| Crystal | Symmetry | Case | lab value | Functional | Result |
|---|---|---|---|---|---|
| RbCuMoS4 | I-4 | - | - | HSE06 | calculated min. direct gap 2.49 eV |
| Lu3TlAs2S2 | R-3m | - | - | HSE06 | calculated min. direct gap 1.92 eV |
| PdSeO3 | C2/m | - | - | HSE06+D3 | net spin moment 0.0 μB/atom |
| calcite LuBO3 | R-3c | - | LuBO3 (phase not stated): density = 6.9 g/cm³ | PBE0 | calculated min. direct gap 8.01 eV; mass density 6.83 g cm⁻³; ΔE vs. competing phases 18 meV atom⁻¹ |
| CsAuO | Cmcm | - | CsAuO (tetragonal, KAgO type, I-4): density = 7.26 g/cm³ (directly measured density) | r2SCAN | mass density 6.23 g cm⁻³; ΔE vs. competing phases 36 meV atom⁻¹; atomization energy per atom 3.23 eV atom⁻¹ |
| CsNa2AuTe2 | I4/mmm | - | - | r2SCAN | net spin moment 0.0 μB/atom |
| BaAuP | P63/mmc | - | - | PBE | ΔEf -0.9 eV atom⁻¹ |
| LaPt4B4 | P42/n | - | - | PBE | B0 191 GPa |
| Cs3MnCl5 | I4/mcm | - | - | r²SCAN+U | ΔEf -2.1 eV atom⁻¹ |
| LiBO2 | Pna21 | (010) surface | - | DD-RSH-CAM, with the vacuum from r²SCAN | ionisation energy (DD-RSH-CAM) 9.64 eV; E_vac − E_CBM (DD-RSH-CAM) -2.82 eV |
| KAu3S2 | P-3m1 | - | - | r²SCAN+rVV10 | mass density 7.55 g cm⁻³; ΔE vs. competing phases 27 meV atom⁻¹; atomization energy per atom 3.52 eV atom⁻¹ |
| CuF2 | I41/amd | - | CuF2 (P21/c): volume = 11.57 Å³/atom (diffraction) | r²SCAN+D4 | mean atomic volume 12 Å³ per atom |
| Ba3WB2O9 | P1 | - | - | r2SCAN | net spin moment 0.0 μB/atom |
| CN2S2Cl | P21/c | - | volume = 18.85 Å³/atom (180 K, diffraction) | r²SCAN+D4 | mean atomic volume 18 Å³ per atom |
| K2PtS2 | Immm | - | - | G0W0 from r²SCAN | G0W0-corrected r2SCAN minimum direct band gap 3.40 eV; ΔEg (direct minus fundamental, G0W0 from r²SCAN) 0.63 eV |
| Bi2Nb3Te5 | I-43m | - | - | r²SCAN+rVV10 | mean atomic volume 25 Å³ per atom |
| YScCl3 | C2/m | - | - | HSE06 | calculated min. direct gap 1.06 eV |
| ZrNi3Au2 | P63mc | no spin | - | r2SCAN | elastic shear modulus 58 GPa; modulus of elasticity 158 GPa |
| Na3VO2F4 | Pc | - | - | HSE06 | calculated min. direct gap 4.76 eV |
| Tc3Rh | Pmm2 | - | - | r2SCAN | ΔEf -0.1 eV atom⁻¹ |
| MgCuBe | P4122 | - | - | r2SCAN | B0 98 GPa |
| LaCuOS | P4/nmm | temperature: 300, carriers: holes, doping: 19 | - | r2SCAN | μh (AMSET, 300 K, second-best axis) 13 cm²/Vs; fraction of hole scattering due to polar phonons in the pure crystal at 300 K 97 %; polar optical phonon scattering rate of holes in the pure crystal at 300 K 134.8 per ps; hole mobility at p = 10¹⁹ cm⁻³ and 300 K (AMSET) 13 cm²/Vs; σ (p = 10¹⁹ cm⁻³, 300 K, AMSET) 20 S/cm; peak p-type ZT at 300 K with an assumed lattice thermal conductivity 0.37 |
| ReNiOs | Ama2 | - | - | r2SCAN | mass density 18.47 g cm⁻³; ΔE vs. competing phases 4 meV atom⁻¹; atomization energy per atom 6.84 eV atom⁻¹; DOS at EF 0.45 per eV per atom |
| Li6Ga2Pb | P-3m1 | no spin | - | r2SCAN | ΔEf -0.4 eV atom⁻¹ |
| TiB | Pnma | - | - | r2SCAN | B0 216 GPa |
| antiperovskite Ni3CdC | Pm-3m | - | - | r2SCAN | B0 203 GPa |
| MnUO4 | Imma | - | density = 7.38 g/cm³ (directly measured, about 2% below X-ray density) | r²SCAN+rVV10 | mass density 7.89 g cm⁻³; ΔE vs. competing phases 35 meV atom⁻¹; atomization energy per atom 6.40 eV atom⁻¹; DOS at EF 0.04 per eV per atom |
| RbMn2P2 | I4/mmm | - | - | r2SCAN | mass density 3.81 g cm⁻³; atomization energy per atom 3.47 eV atom⁻¹; DOS at EF 0.458 per eV per atom |
| SrCaF4 | P4/mmm | compare: mixture | - | PBEsol against the same mixture | PBEsol energy relative to the mixture of competing phases 15 meV atom⁻¹ |
| Ac4NiPdO8 | Cmmm | - | - | r²SCAN+U | mass density 9.42 g cm⁻³; ΔE vs. competing phases 109 meV atom⁻¹ |
| K2LiCoCl6 | C2/m | - | - | r²SCAN+rVV10 | net spin moment 0.0 μB/atom |
| Cu3PO4 | I-42m | no spin | - | r²SCAN+rVV10 | calculated band gap 0.0 eV |